{"compound": "trigonal Sc2YN3", "space_group": "No. 164", "system": "-1% strain applied along the [0001] axis", "method": "DFT (PBE)", "remark": "without LO-TO splitting", "highest zone-center phonon frequency [cm-1]": 607}
{"compound": "monoclinic NiPt2RuSi4", "space_group": "No. 6", "method": "MACE-MPA-0 (machine-learned potential)", "remark": "without LO-TO splitting", "highest zone-center phonon frequency [cm-1]": 391}
{"compound": "cubic AlN (aluminum nitride)", "space_group": "No. 225", "system": "(111) biaxial strain, ε = -0.8%", "method": "PBE+D4", "remark": "without LO-TO splitting", "highest zone-center phonon frequency [cm-1]": 497, "measured": "AlN (F-43m): highest zone-centre phonon 646 cm⁻¹ (film, infrared spectroscopic ellipsometry)"}
{"compound": "InGaN2", "space_group": "Pmc21", "system": "+1.5% uniaxial strain along [010], other dimensions held", "method": "GFN1-xTB (tight binding)", "remark": "without LO-TO splitting", "highest zone-center phonon frequency [cm-1]": 449}
{"compound": "cubic AlSb (aluminum antimonide)", "space_group": "No. 216", "method": "PBE+D3(BJ)", "remark": "without LO-TO splitting", "highest zone-center phonon frequency [cm-1]": 316, "measured": "highest zone-centre phonon 319 cm⁻¹ (infrared reststrahlen reflectivity)"}
{"compound": "tetragonal Ni2HfCaC2", "space_group": "No. 115", "method": "DFT-LDA", "remark": "without LO-TO splitting", "highest zone-center phonon frequency [cm-1]": 926}
{"compound": "trigonal Zn3Cd3S5Te", "space_group": "No. 156", "method": "Stillinger-Weber (force field)", "remark": "without LO-TO splitting", "highest zone-center phonon frequency [cm-1]": 443}
{"compound": "rhombohedral Ge3Si", "space_group": "No. 166", "system": "(0001) biaxial strain, ε∥ = +1.5%, ε⊥ = 0", "method": "DFT (PBE)", "remark": "without LO-TO splitting", "highest zone-center phonon frequency [cm-1]": 442}
{"compound": "orthorhombic BiSbS2I2", "space_group": "No. 31", "system": "+1% strain applied along the [100] axis", "method": "PBE+D3(BJ)", "remark": "without LO-TO splitting", "highest zone-center phonon frequency [cm-1]": 310}
{"compound": "In3As2Sb", "space_group": "Pm", "method": "DFT (PBE)", "remark": "without LO-TO splitting", "highest zone-center phonon frequency [cm-1]": 202}
{"compound": "tetragonal AgZr2", "space_group": "No. 139", "system": "pressurized to 1.5 GPa", "method": "DFT (PBEsol)", "remark": "without LO-TO splitting", "highest zone-center phonon frequency [cm-1]": 204}
{"compound": "cubic LaNaCs2F6", "space_group": "No. 225", "method": "PET-MAD-S 1.6 (machine-learned potential)", "remark": "without LO-TO splitting", "highest zone-center phonon frequency [cm-1]": 459}
{"compound": "α-bismuth selenide", "system": "(0001) biaxial strain, ε = +1.6%", "method": "GFN1-xTB (tight binding)", "remark": "without LO-TO splitting", "highest zone-center phonon frequency [cm-1]": 203, "measured": "unstrained Bi2Se3 (R-3m): highest zone-centre phonon 174.5 cm⁻¹ (single crystal, Raman scattering)"}
{"compound": "hexagonal SiSn", "space_group": "No. 186", "method": "PET-OMat-S (machine-learned potential)", "remark": "without LO-TO splitting", "highest zone-center phonon frequency [cm-1]": 334}
{"compound": "tetragonal AlGaScN3", "space_group": "No. 107", "method": "DFT (PBE)", "remark": "without LO-TO splitting", "highest zone-center phonon frequency [cm-1]": 698}
{"compound": "SrSeS", "space_group": "Cc", "method": "DFT-LDA", "remark": "without LO-TO splitting", "highest zone-center phonon frequency [cm-1]": 321}
{"compound": "rhombohedral GaInPSb", "space_group": "No. 160", "system": "(0001) biaxial strain, ε = -1.5%", "method": "MACE-MPA-0 (machine-learned potential)", "remark": "without LO-TO splitting", "highest zone-center phonon frequency [cm-1]": 323}
{"compound": "cubic Sn2K", "space_group": "No. 227", "method": "SevenNet-0 (machine-learned potential)", "remark": "without LO-TO splitting", "highest zone-center phonon frequency [cm-1]": 94}
{"compound": "L10 ZnPt", "system": "pressurized to 9 GPa", "method": "CHGNet 0.3.0 (machine-learned potential)", "remark": "doubtful: it relaxed to a cell whose proportions differ from the given one's by over 8%; without LO-TO splitting", "highest zone-center phonon frequency [cm-1]": 158}
{"compound": "tetragonal AlTa", "space_group": "No. 123", "method": "DFT (PBEsol)", "remark": "without LO-TO splitting", "highest zone-center phonon frequency [cm-1]": 303}
{"compound": "orthorhombic chromium monoboride", "system": "+2% strain applied along the [010] axis", "method": "PET-OMat-S (machine-learned potential)", "remark": "without LO-TO splitting", "highest zone-center phonon frequency [cm-1]": 828}
{"compound": "ScTeCl", "system": "nanosheet, uniaxial strain of +3.6% in the sheet plane, transverse to the shortest primitive vector", "method": "DFT (PBEsol)", "remark": "without LO-TO splitting", "highest zone-center phonon frequency [cm-1]": 454}
{"compound": "InSn", "space_group": "Cmme", "system": "at 1 GPa", "method": "rev-vdW-DF2", "remark": "without LO-TO splitting", "highest zone-center phonon frequency [cm-1]": 91}
{"compound": "tetragonal Tl2ClBr", "space_group": "No. 123", "method": "DFT (PBE)", "remark": "without LO-TO splitting", "highest zone-center phonon frequency [cm-1]": 126}
{"compound": "rhombohedral Ga2CO", "space_group": "No. 160", "method": "SevenNet-l3i5 (machine-learned potential)", "remark": "without LO-TO splitting", "highest zone-center phonon frequency [cm-1]": 648}
{"compound": "CdZr2NiIn", "space_group": "Cmmm", "method": "PET-OMat-S (machine-learned potential)", "remark": "without LO-TO splitting", "highest zone-center phonon frequency [cm-1]": 256}
{"compound": "hexagonal Zn5C2Te", "space_group": "No. 189", "system": "(0001) biaxial strain, ε = -1%", "method": "DFT (PBE)", "remark": "without LO-TO splitting", "highest zone-center phonon frequency [cm-1]": 758}
{"compound": "tetragonal YScN2", "space_group": "No. 123", "method": "SevenNet-l3i5 (machine-learned potential)", "remark": "without LO-TO splitting", "highest zone-center phonon frequency [cm-1]": 506}
{"compound": "PdPtSe2S2", "system": "sheet, +2.25% uniaxial strain along a shortest lattice vector, other dimensions held", "method": "PET-OMAD-S+D3(BJ) (machine-learned potential)", "remark": "without LO-TO splitting", "highest zone-center phonon frequency [cm-1]": 423}
{"compound": "orthorhombic Ti2ZrNbSi4", "space_group": "No. 47", "method": "PET-MAD-S 1.6 (machine-learned potential)", "remark": "without LO-TO splitting", "highest zone-center phonon frequency [cm-1]": 395}
{"compound": "hexagonal Ru2B3", "space_group": "No. 194", "system": "(0001) biaxial strain, ε = +1%", "method": "PET-MAD-S 1.6 (machine-learned potential)", "remark": "without LO-TO splitting", "highest zone-center phonon frequency [cm-1]": 721}
{"compound": "WSeTe", "system": "nanosheet", "method": "DFT (r2SCAN)", "remark": "without LO-TO splitting", "highest zone-center phonon frequency [cm-1]": 281}